First-principles data

We ran DFT-PBE on WNbO5 [Amm2] (remark: doubtful) and found that its mean density of states in a window of roughly ±0.4 eV centred on EF is 0.351 states/eV per atom.
We ran SevenNet-l3i5 (machine-learned potential) on Co3Ir [Cmmm] ((001) biaxial strain, ε = -1.5%) and found that its E_strain is 8.177 meV/atom and its average in-plane stress (tensile positive) is -7.562 GPa.
We ran DFT-PBEsol on GeSiCSn [R3m] and found that its mean atomic volume is 17.8 Å3/atom.
We ran DFT (r2SCAN) on VWNb2O8 [Pmmm] (remark: doubtful: it includes the strain energy of another functional's geometry) and found that its formation energy from the elements is -2.48 eV/atom.
When Fe2Co3Ni3 [P-4m2] (+0.5% biaxial strain in the (001) plane) is calculated with MEAM (force field), the mean atomic volume is 11.3 Å3/atom.
When TiSiO4 [P2] (+3% (010) biaxial strain, out-of-plane dimension fixed) is calculated with DFT-PBE, the nearest-neighbor distance averaged over all atoms is 1.699 Å, the shortest Si nearest-neighbour distance is 1.645 Å and the longest Si bond length in the first coordination shell is 1.651 Å.
When PtHfS4 [C2/m] is calculated with DFT (r2SCAN) (remark: doubtful: it includes the strain energy of another functional's geometry), the formation energy from the elements is -1.06 eV/atom.
We ran DFT (LDA) on FePtNi2 [Pmmm] (-2.4% biaxial strain in the (001) plane) and found that its mean atomic volume is 11.3 Å3/atom.
We ran PBE+D4+U on ZnO [F-43m] and found that its effective mass of electrons is 0.20 m_e. As measured, ZnO (P63mc) has an electron mass of 0.3 m_e.
We ran PBE+U on FeLa2BaO5 [P4/mbm] and found that its net magnetic moment μ is 0.44 μB/atom.
We ran TPSS on ordered Al0.5Ga0.5Bi [P-4m2] (remark: doubtful) and found that its average vF is 6.195 10⁵ m/s.
When Zn3SeTe2 [C222] is calculated with Stillinger-Weber (force field) (remark: doubtful: it relaxed to a cell whose proportions differ from the given one's by over 8%), the mean atomic volume is 24.8 Å3/atom.
We ran SCAN on Al2LaPbO6 [R32] (remark: doubtful: it includes the strain energy of another functional's geometry) and found that its formation energy from the elements is -2.94 eV/atom.
We ran GW (G₀W₀@PBE) on HfTiO4 [Pc] and found that its theoretical lowest direct bandgap is 4.683 eV.
When Ti2PbSrS6 [P4/mmm] (at a pressure of 2 GPa) is calculated with DFT-PBEsol, the mean atomic volume is 20.4 Å3/atom.
We ran DFT (r2SCAN) on TiZrSr2O6 [Pmm2] (at a pressure of 2 GPa) and found that its longest Sr bond length in the first coordination shell is 3.121 Å and its (V − V0)/V0 is -1.296 %.
We ran PET-OMAD-S (machine-learned potential) on Rh2CuN2Cl2 [R3m] (+2.25% (11-20) biaxial strain, out-of-plane dimension fixed) and found that its E_strain is 10.67 meV/atom and its average in-plane stress (tensile positive) is 4.931 GPa.
When MnP-type NiSi [Pnma] is calculated with AM05 (remark: doubtful: it includes the strain energy of another functional's geometry), the formation energy from the elements is -0.60 eV/atom. Experimentally, it has a formation enthalpy of -85.3 kJ/mol (298 K).
We ran DFT-PBE on WSnO5 [I4mm] (same cell size and shape as TiWO5) (remark: doubtful) and found that its harmonic mean of the directional hole effective masses is 1.464 m_e.
We ran DFT-PBEsol on MnMoN2 [P-6m2] (remark: not the ground state) and found that its net magnetic moment μ is 0.72 μB/atom.
When Ir2Hf [Fd-3m] (same cell size and shape as HfCo2) is calculated with DFT (r2SCAN), the electronic DOS g(EF) is 0.653 states/eV per atom.
When Nb2Mo2SSe7 [P3m1] is calculated with DFT-PBE (remark: doubtful: it includes the strain energy of another functional's geometry), the formation energy from the elements is -0.78 eV/atom.
We ran DFT (r2SCAN) on MnBr2 [C2/m] (at 1.5 GPa) and found that its maximum site-projected spin moment is 4.483 μ_B. In experiments on MnBr2 (trigonal, P-3m1) at ambient pressure, the ordered moment is 5 μB (for Mn, 1.35 K).
When magnesiochromite (Cr2MgO4) is calculated with DFT-PBE (remark: not the ground state), the net magnetic moment μ is 0.86 μB/atom.